DFT results

According to HSE06, Si dangling bond back-bonded to two Si and one O near the SiO2/Si(001) interface (1.2 Å into the Si from interface 1, total charge 0, reaction: Si• + NH3 → Si-NH2 + H) (remark: one path at one site in one model; the released atom ends up bonded, not free; an end point may not be fully relaxed; more than one step, with one saddle converged; the path dips below its end; not checked against measurements) has an energy of the transition state relative to the final state of 0.59 eV. According to r²SCAN, a free-standing 2.18 nm thick (111) film of NiSi2 in Fm-3m (21 atomic layers, both faces Si-terminated and cut 0.78 Å above the next Ni layer, 300 K, current along [10-1], by projection on atomic spheres) has a fraction of the ballistic conductance carried by layer 1 from the top (Si) of 4.5 %, a fraction of the ballistic conductance carried by layer 2 from the top (Ni) of 10.2 %, a fraction of the ballistic conductance carried by layer 3 from the top (Si) of 1.7 %, a fraction of the ballistic conductance carried by layer 4 from the top (Si) of 2.1 %, a fraction of the ballistic conductance carried by layer 5 from the top (Ni) of 8.2 % and a fraction of the ballistic conductance carried by layer 6 from the top (Si) of 2.5 %. According to ωB97M-V//r2SCAN+rVV10, the reaction ZrBr2* + F* + HBr(g) → ZrBr3* + HF(g) at a top Zr atom (originally bonded to already come out onto the surface, 6.4 Å from its site, and has 6 F) on fluorine-terminated m-ZrO2(-111) with a F surface density of 18.0 nm⁻² (in a rebuilt form of the surface, 1.33 nm² cell) (remark: not checked against measurements; a state may be metastable; the surface has many rebuilt forms, and lower ones may exist; the surface is metastable, as it has a lower form) has a reaction energy of the ligand's uptake of 0.27 eV. At the rev-vdW-DF2 level, Ni(CH3N(CH3)CH2CHN(CH3)CH3)Cl2 adsorbed on the Ni(111) surface (remark: some starts fell apart, so it may be short-lived) shows a d_min(Ni_ads-Ni_surf) of 2.38 Å, a shortest C–Ni bond length between adsorbate and surface of 2.11 Å, a shortest Cl–Ni bond length between adsorbate and surface of 2.24 Å, a longest carbon-nitrogen bond length in the adsorbate of 1.49 Å, an intra-adsorbate C–C bond length of 1.53 Å and a Ni–N bond length in the adsorbate of 2.08 Å. According to optB88-vdW//rev-vdW-DF2, H2 on the Si-terminated PtSi(011) surface (axes b < a < c) (remark: the same calculation in rev-vdW-DF2 missed its lab check) has a binding energy to the surface (negative if bound) of -0.07 eV. At the TASK level, O-deficient site (V_O) with added H close to the a-Al2O3/a-InGa3Zn2O8 interface (0.8 Å into the amorphous InGa3Zn2O8 from interface 2) (remark: one site in one model; the glass itself may hold the carrier; the passivant doesn't stay bonded at the defect; includes a wider rearrangement of the stack; the same calculation in HSE06 missed its lab check) shows a +3/+1 trap level above the valence band edge of amorphous InGa3Zn2O8 of 2.38 eV. According to r2SCAN+rVV10, the N2O/m-HfO2(-111) adsorption system, fluorinated surface with 18.3 fluorine atoms/nm² (coverage 0.76 per nm², intact) (remark: the surface is metastable, as it has a lower form) has a Bader net charge on the adsorbed molecule or its fragments of 0.03 e and a ΔE_vac on adsorption of -0.25 eV. According to RPBE//rev-vdW-DF2, Ir(EtCp)(chd) adsorbed on Ir(211) precovered with 7.7 O per nm² (1.82 nm² cell, chd: 1,3-cyclohexadiene) (remark: the same calculation in rev-vdW-DF2 missed its lab check on clean surfaces; it binds differently on the clean surface) has a change in E_ads with respect to the pristine surface (positive = less strongly bound) of 1.91 eV. At the PBEsol on HSE06 geometries level, an O vacancy with added Cl (charge +1; 5.2 Å into the amorphous Al2O3 from the interface; nearest its centre are Cl at 0.0 Å, Al at 2.3 Å and Al at 2.3 Å) in a stack of amorphous Al2O3 on amorphous InGaZnO4 (remark: atoms' shifts narrowly missed their lab check; one small model of the interface) shows an initial-state ΔBE(Al 2p) due to the defect (single atom, lower ΔBE of 2 site types 2.3 Å from defect center) of 0.24 eV, an initial-state Al 2p core-level shift (CLS) in binding energy due to the defect for a single atom at 2.3 Å from its centre (higher in value of 2 inequivalent sites there) of 0.74 eV, a defect-induced initial-state Al 2p core-level shift for one atom 2.4 Å from the defect center of 0.54 eV, a defect-induced initial-state O 1s core-level shift for one atom 2.6 Å from the defect center of 0.22 eV, an initial-state ΔBE(O 1s) due to the defect (single atom, lower ΔBE of 2 site types 2.8 Å from defect center) of 0.33 eV and an initial-state O 1s core-level shift (CLS) in binding energy due to the defect for a single atom at 2.8 Å from its centre (higher in value of 2 inequivalent sites there) of 0.39 eV. According to rev-vdW-DF2, the reaction CH3OH* + I* → CH3O* + HI* on Mo(110) (remark: not checked against measurements) has a ΔE_r (each adsorbed species calculated separately) of 0.87 eV. At the HSE06 level, wurtzite AlN with Cr on 33.3% of the cation sites (stress-free, one quasi-random Al32Cr16N48 cell) (remark: the cell is held, and may deform if free) shows a basal-plane static dielectric constant at fixed strain of 21.52 and a κ_33 (static, fixed strain) of 12.45. According to r2SCAN-D4/SMD//B3LYP-D4, aqueous Si–O scission in a Si(OH)2F-OSiH3 cluster used to model SiO2 (H2O as the attacking species, F⁻ as the assisting anion) (3 further explicit waters, etchant at 1 mol/L, associative path) (remark: this method missed its lab check; the change with temperature is unreliable) has a log10 of the pseudo-first-order Eyring rate constant per bond in s⁻¹ at 80 °C and 1 mol/L etchant of 6.2. According to rev-vdW-DF2, the elementary step *Al(CH3CH(CH2)CH3)Cl2 → *Al(CH3CH(CH2)CH3)Cl + *Cl on RhAl(110) (Al/Rh-terminated) (remark: this method missed its lab check; no saddle was found on the path) has a maximum energy along the proposed reaction path, relative to the adsorbed reactant of 0.09 eV and a top of the proposed energy profile, with the gas-phase reactant as the zero of energy of -1.96 eV. According to LC-ωPBE-D3(BJ)/SMD//B3LYP-D4, the aqueous cleavage of the Si-Si bond of Si(OH)3-SiH2BH3⁻ (a cluster model of boron-doped silicon) by HF (3 further explicit waters, etchant at 1 mol/L, associative path) (remark: this method missed its lab check) has a ΔG_RC relative to isolated reactants (T = 25 °C) of 19.6 kJ/mol, a ΔG_TS1 relative to the sum of the isolated reactants (Si–F bond making, T = 25 °C) of 91.7 kJ/mol, a Gibbs energy of the addition intermediate at 25 °C measured from the isolated reactants of 67.2 kJ/mol, a ΔG(25 °C) for separated reactants → TS2 (2 H transfers accompanying Si–Si cleavage) of 189.6 kJ/mol and a Gibbs energy ΔG of the post-reactive complex relative to the reactants at infinite separation (25 °C) of -107.3 kJ/mol. At the ωB97M-V//r2SCAN+rVV10 level, MoO2Cl2 adsorbed on a full inhibitor layer of acetic acid (bound by AcOH + NH2* → C2H3O2* + NH3; 4.3 per nm²) on amorphous Si3N4 film surface with NH2 and NH site densities of 4.3 and 4.3 nm⁻², respectively (1.16 nm² cell) (remark: not checked against measurements; one patch of a glass that a learned potential made; the slab has a lower form) shows a molecular adsorption energy, E(surface + molecule) − E(surface) − E(molecule) of -1.08 eV. According to ωB97M-V//ωB97X-D3(BJ), the gas-phase unimolecular decomposition of the GeI2 cation to GeI + I⁺ (remark: not checked against measurements) has a ΔE of dissociation at 0 K of 3.91 eV. According to r²SCAN, NbAl3 in I4/mmm (D022 structure) has a Bader charge of Nb (on the site beside 12 Al) of -0.64 e and a Bader charge of Al (on the site beside 4 Nb and 8 Al) of 0.34 e. According to LAK on r2SCAN geometries, an O atom (bonded to 1 In, 1 Ga and 1 Zn; 3.84 Å from the defect) at an O vacancy (charge 0; the missing O was bonded to 2 In and 1 Ga; nearest metals In at 1.7 Å, In at 1.8 Å, Ga at 2.2 Å, Ga at 2.9 Å and In at 3.4 Å) in a-InGaZnO4 at a low density of 5.24 g/cm³ (remark: such values missed their lab check; a learned potential made the glass) has a NQCC C_Q for ¹⁷O of 5.36 MHz. At the r2SCAN on r2SCAN+rVV10 geometries level, a surface Si atom (bonded to 3 Si, and to O of the adsorbate; 0.4 Å below the adsorbate-free surface's top heavy atom; one of 2 alike) beside intact adsorbed SO2 on pristine p(2×2)-reconstructed Si(100) with buckled dimers (coverage 0.85 per nm²) shows a ground-state QTAIM charge of Si of 0.70 e, a Bader atomic charge q(Si) in the core-hole final state, hole charge counted of -0.36 e and an initial-state ΔBE(Si 2p3/2) range across like atoms (max − min) of 0.21 eV. According to RPBE, C at the coincidence interface of Al(111) with Al2-terminated α-Al2O3(0001) (one solute atom per 0.83 nm², matched at 3:1 surface cells, rotated by 30°, Al2O3 strained by 2.8% and 2.8%) (remark: the same calculation in r2SCAN missed its lab check; an idealized interface, with no sites tried inside the Al2O3; the interface's composition is only metastable; a lower, rearranged form isn't counted; the fracture surfaces are metastable; the conductor would break within itself first) has a Rice-Wang embrittlement energy per solute atom, signed negative for embrittlers and positive for cohesion enhancers, solute ending up on the Al fracture surface of 0.33 eV. At the r2SCAN with HSE06 band edges level, a magnesium-on-scandium substitution in cubic Sc2O3 in Ia-3 (on the 24d site with 6 O neighbours at a mean 2.12 Å, in the growth that favours it most, with chemical potentials relative to the elements of -4.85 eV for Mg and -8.01 eV for Sc) (remark: not checked against measurements) shows a formation energy at the VBM for charge state +2 of 1.46 eV, a formation energy at the VBM for charge state +1 of 1.14 eV, a formation energy at the VBM for charge state -1 of 2.90 eV and a formation energy (E_F = E_g/2) of 0.06 eV. According to transition-state theory on ωB97M-V//r2SCAN+rVV10, the reaction Hf(MeCp)2Me(OMe) → Hf(MeCp)2(OMe)* + Me* (Hf(MeCp)2Me(OMe) = methoxo(methyl)bis(methylcyclopentadienyl)hafnium) on hydroxylated monoclinic ZrO2(-111), with 4.5 bridging OH per nm² (1.33 nm² cell, gas at 10 Pa) (remark: r2SCAN+rVV10 missed its lab check on sticking probabilities; includes a rearrangement of the surface; with estimated vibrations) has a log10 of the forward rate constant from the adsorbed state (s⁻¹) at 250 °C of 3.2. At the r²SCAN level, TiGeSb in P4/nmm shows a lattice parameter a of 3.701 Å and a c lattice constant of 8.242 Å. In experiments on it, a = 3.702, c = 8.214 Å (single crystal, 295 K, single-crystal X-ray diffraction). According to LC-ωPBE-D3(BJ)/SMD//B3LYP-D4, the wet-etch step in which HF and H3O⁺ in water jointly break the Y-O bond of the Y2O3 cluster model Y(OH)2(H2O)-OY(OH)2(H2O) (3 further explicit waters, etchant at 1 mol/L, its parts already together, a path on which the metal first binds the new group) (remark: this method missed its lab check; includes the metal's uptake of water; the metal may hold too few waters; forms with a further bridge, which can be much lower, were left out) has a ΔG_RC relative to isolated reactants (T = 25 °C) of -175.3 kJ/mol, a ΔG_TS1 relative to the sum of the isolated reactants (Y–F bond making, T = 25 °C) of -153.4 kJ/mol, a ΔG of the first intermediate (bond unbroken, new non-aqua ligand on the metal) vs. separated reactants at 25 °C of -186.6 kJ/mol, a ΔG(TS2, 2 H transfers) vs. separated reactants at 25 °C of -161.8 kJ/mol, a G_rel of intermediate 2 after coordination of a new non-water ligand to the metal and before bond cleavage (25 °C, reference: separated reactants) of -160.3 kJ/mol and a Gibbs energy ΔG of the post-reactive complex relative to the reactants at infinite separation (25 °C) of -153.9 kJ/mol. At the PBEsol + non-self-consistent spin-orbit coupling on rescaled r2SCAN geometries level, a free-standing 2.24 nm thick (110) film of W in Im-3m (10 atomic layers, 300 K, current along [001]) (remark: not checked against measurements) shows a ballistic Landauer conductance per width of 28.2 G₀/nm, a ballistic conductance per unit cross-sectional area of 0.978 ×10¹⁵ S/m², a ballistic conductance per unit area relative to bulk of 1.10 and a σ/σ_bulk in the constant relaxation time approximation with τ = τ_bulk of 0.949. At the r2SCAN+rVV10 with PBEsol's Born charges and ε∞ level, a (110) superlattice of rock-salt MgO and BeO (4 and 2 cation planes in turn, stress-free, space group P21, pseudocubic axes a ≤ b, single domain at 0 K and fixed strain) (remark: not checked against measurements; r2SCAN+rVV10 misses the rise in permittivity seen in real (Be,Mg)O films) shows a Tr(ε_static)/3 of 9.50, a zero-frequency relative permittivity along the layer normal of 7.90, a static ε_r (E ∥ a) of 9.90, a static permittivity in the b direction of 7.50 and a static permittivity ε_c of 11.1. At the RPBE//rev-vdW-DF2 level, Al(CH3CH(CH2)CH3)Cl2(ads) on Al3Ta(110) with outermost Al layer (remark: the same calculation in rev-vdW-DF2 missed its lab check) shows a binding energy to the surface (negative if bound) of -0.97 eV and a reaction energy to form it from solid aluminum and gaseous CH4, HCl and H2 of 0.09 eV. At the r2SCAN+rVV10 level, polar orthorhombic (Pca21) Hf0.5Zr0.5O2 with Ti on 6.25% of the cation sites ((001) film at 0% biaxial strain, one quasi-random Hf15Zr15Ti2O64 cell, uniform polarization reversal through the tetragonal structure) shows a volume per cation site at the transition state of 33.35 Å3 and a calculated band-gap energy (at the transition state) of 3.64 eV. According to scalar-relativistic PBE0, an isolated neutral Ni–Bi atom pair (lowest electronic state found, head-on collision, by centre-of-mass energy) (remark: not checked against measurements) has a turning-point distance for a collision energy of 1000 eV of 0.671 Å and a turning-point distance for a collision energy of 3000 eV of 0.4929 Å. According to HISS, a Si dangling bond (backed by three Si, a centre of the Pb family) near the interface of Si2N2O/Si(001) interface (0.8 Å into the Si from interface 1, total charge 0, reaction: Si-H + H2O → Si-OH + H2) (remark: one path at one site in one model; the bonds that change differ from those named; not checked against measurements) has an energy barrier from the initial state to the transition state of 2.27 eV, an energy of the transition state relative to the final state of 2.40 eV and a ΔE = E_final − E_initial of -0.13 eV. According to harmonic transition-state theory on optB88-vdW//rev-vdW-DF2, CH3NH(ads) → CH2NH(ads) + H(ads) on the Rh(111) surface (remark: the same calculation in rev-vdW-DF2 missed its lab check on barriers) has a log10 of the forward rate coefficient in s⁻¹ at 200 °C of 6.8, a log10 of the forward rate coefficient in s⁻¹ at 300 °C of 7.8, a log10 of the forward rate coefficient in s⁻¹ at 400 °C of 8.5 and a base-10 logarithm of the per-site reverse rate constant in s⁻¹ at 300 °C and unit coverages of 6.6. At the LAK on r2SCAN geometries level, an O atom (bonded to 1 In, 1 Ga and 2 Zn; 2.54 Å from the defect) at interstitial H (charge -1; as H on metal; nearest metals Ga at 1.6 Å, Ga at 2.3 Å, Zn at 2.6 Å, Zn at 3.1 Å and Zn at 3.3 Å) in amorphous In-Ga-Zn oxide (In:Ga:Zn = 1:3:6) (remark: such values missed their lab check; a learned potential made the glass; usually not the lowest form at this charge; the sign means little, as η is near 1) shows a NQCC C_Q for ¹⁷O of 2.10 MHz.